DFT results

Task: estimate the DFT-r2SCAN result for ordered Cd0.8Zn0.2S0.6Se0.4 (space group No. 8).
Answer: effective mass of electrons 0.13 m0

Q: What does DFT-PBE give for the (110) surface of AuCoMoTi (space group No. 99) (6.7 Å film)?
A: The average nearest-neighbor distance is 2.545 Å, the distance between the top and bottom atomic planes of the slab is 4.676 Å and the minimum distance between any two atoms is 2.393 Å.

Task: estimate the DFT-PBEsol result for the (110) surface of Ni3Sn2Bi2 (space group C2/m) (3.9 Å film).
Answer: average DOS within approximately ±0.2 eV of the Fermi level 0.688 states/eV per atom

Q: What does DFT-r2SCAN give for Pt substituting for Ni in B20 NiSi (space group P213) (1 in 16)?
A: The substitutional energy is 0.43 eV.

Q: What does DFT-PBEsol give for the (010) surface of AuLa (space group No. 63) (11.4 Å film)?
A: The E_vac − EF is 2.80 eV.

Task: estimate the rev-vdW-DF2 result for ordered PtNi3Ge0.5Si1.5 (space group No. 6).
Answer: average DOS within approximately ±0.4 eV of the Fermi level 0.382 states/eV per atom

Q: What does PBE+D3(BJ) give for a nanosheet of ordered W0.5Mo0.5STe (space group No. 6) (2 layers)?
A: The E_vac − EF is 4.78 eV.

Task: estimate the r2SCAN+rVV10 result for a nanosheet of Bi3SbTe6 (space group No. 8) (1 layer).
Answer: E_vac − E_CBM 4.26 eV

Q: What does LAK give for Ga2PN (space group P-4m2)?
A: The E_mix (ref. GaP and GaN, both F-43m) is 258.2 meV atom⁻¹.

Q: What does WC give for substitutional W on the Li site (W_Li) in Zn2NiLi (space group No. 225) (25% W)?
A: The average DOS within approximately ±0.4 eV of the Fermi level is 0.438 states/eV per atom.

Task: estimate the DFT-r2SCAN result for substitutional Cl on the O site (Cl_O) (site 6 of 6) in Ti3SrBa2O9 (space group No. 99) (11.1% Cl).
Answer: calculated largest energy gap near the Fermi level 1.161 eV and calculated ε(lowest unoccupied) − ε(highest occupied) 0.000 eV

In experiments on CsH (Fm-3m), the band gap is 4.4 eV (at zero pressure).
Q: What does DFT-PBEsol give for the (110) surface of CsCl-type cesium hydride (16.3 Å film)?
A: The calculated minimum direct band gap is 2.526 eV.

Q: What does HSEsol give for neutral Bi on the Te site (Bi_Te) (site 2 of 7) in GeBi3SbTe7 (space group No. 156) (36-atom cell) (remark: doubtful)?
A: The total spin moment per cell is 0.018 Bohr magnetons and the largest local spin magnetic moment μ_spin is 0.003 Bohr magnetons.

Q: What does PBE+D3(BJ) give for MgCdTe2 (space group P3m1)?
A: The calculated minimum direct band gap is 1.393 eV.

Experimentally, ZnSiO3 (ilmenite, R-3) has a density of 5.253 g/cm³ (X-ray density, powder X-ray diffraction).
Q: What does DFT-PBE give for zinc metasilicate (space group No. 12)?
A: The unit-cell parameter a is 11.04 Å, the b is 2.805 Å, the lattice constant c is 7.629 Å, the mass per unit volume is 4.407 g cm⁻³, the average nearest-neighbor distance is 1.806 Å and the lattice angle β of the conventional cell is 115.5 deg.

Q: What does rev-vdW-DF2 give for a sheet of SnPt2Se6 (space group C2/m) (1 layer)?
A: The ionization potential is 5.53 eV.

Task: estimate the DFT-PBE result for ordered Sn0.5Si0.5O2 (space group No. 20).
Answer: effective mass of electrons 0.58 m0

Task: estimate the revTPSS result for the (010) surface of ordered In0.4Ga0.6As0.8Sb0.2 (space group No. 8) (4.2 Å film).
Answer: ionization potential 5.10 eV

Task: estimate the DFT (LDA) result for ordered ZnS0.75Se0.25 (space group No. 156).
Answer: unit-cell parameter a 3.793 Å and lattice constant c 12.47 Å

Q: What does DFT (LDA) give for substitutional Al on the Ge site (Al_Ge) in GeSi4C (space group No. 156) (1 in 4) (remark: doubtful: it includes the strain energy of another functional's geometry)?
A: The substitutional energy is 0.05 eV.

Experimentally, the (111) surface of Cu2O (Pn-3m) has an ionisation energy of 5.78 eV ((111) face, 90 K, 6 eV laser photoemission).
Q: What does DFT (LDA) give for the (111) surface of cuprous oxide (space group No. 224) (5.0 Å film)?
A: The ionization potential is 5.57 eV.

Task: estimate the DFT (LDA) result for a neutral native vanadium interstitial in VMoS4 (space group No. 187) (24-atom cell).
Answer: average DOS within approximately ±0.4 eV of the Fermi level 0.404 states/eV per atom, spin polarisation of the electronic states near the Fermi level 24.56 %, total spin moment per cell 1.161 Bohr magnetons and largest local spin magnetic moment μ_spin 0.820 Bohr magnetons

Q: What does DFT-PBE give for VMoN2 (space group P63/mmc)?
A: The unit-cell parameter a is 2.794 Å and the lattice constant c is 11.03 Å.

Task: estimate the DFT-PBE result for AgSnTeSe (space group R3m).
Answer: average volume per atom 25.9 A^3/atom